Calculated properties

With SCAN, we obtain for tetragonal NbBAsO in P4/nmm (remark: doubtful: it includes the strain energy of another functional's geometry) an E_f of -0.30 eV per atom.

With rMS-RPBEl, we obtain for trigonal Zn2EuSb2 in P-3m1 a total magnetic moment per atom of 1.39 μB/atom. When it is measured, the saturation moment per atom is 1.318 μB (trigonal, single crystal, in a saturating field, 1.72 K, SQUID magnetisation).

With PET-OMAD-S (machine-learned potential), we obtain for Ga3Al5PAs7 in Pm (-1.6% uniaxial strain along [001]) a mean atomic volume of 22.3 Å³/atom.

Calculations on CaLa2IrO6 in R-3 (on the lattice of CaLa2CoO6) with GGA-PBEsol yield an elastic stiffness c13 of 152.0 GPa, an elastic stiffness c33 of 223.1 GPa, an elastic stiffness c44 of 22.56 GPa, a largest local magnetic moment (spin contribution) of 0.490 μB, a ν (Hill average) of 0.443 and a polycrystalline longitudinal sound velocity of 5.313 km s⁻¹.